At the PBEsol level, Cs3RbCu2P2 (Pm, monoclinic) (remark: doubtful) shows a static dielectric constant of 13.9.
At the PBEsol level, SrBeSbH (P3m1, trigonal) (under uniaxial strain of +3% in the [0001] direction) (remark: without LO-TO splitting) shows a highest zone-center phonon of 1435 cm-1.
At the PBEsol level, NbPt3 (P63/mmc, hexagonal) shows a density of states within about 0.4 eV of the Fermi level of 0.610 states/eV per atom, a shear modulus (Hill average) of 108.9 GPa, a Young's modulus (Hill average) of 289.4 GPa, an elastic constant C11 of 475.7 GPa, an elastic constant C12 of 197.0 GPa and an elastic constant C13 of 187.2 GPa.
At the PBEsol level, CaTe (F-43m) shows a volume of 43.1 Å³/atom. In the lab, CaTe (Fm-3m) shows a volume of 31.93 Å³/atom (diffraction).
At the r²SCAN+rVV10 level, PtCu4 (I4/m, tetragonal) shows a formation energy of -0.11 eV/atom.
According to PBEsol, CrNi5 (P-62m) has a lowest optical phonon at the zone centre (negative if imaginary) of 158.2 cm⁻¹.
At the PBEsol level, HfWCu (P4/nmm, tetragonal) shows a volume of 15.9 Å³/atom.
At the LDA level, Pb2Ge2S3Se (R-3m, rhombohedral) shows a formation energy of -0.43 eV/atom.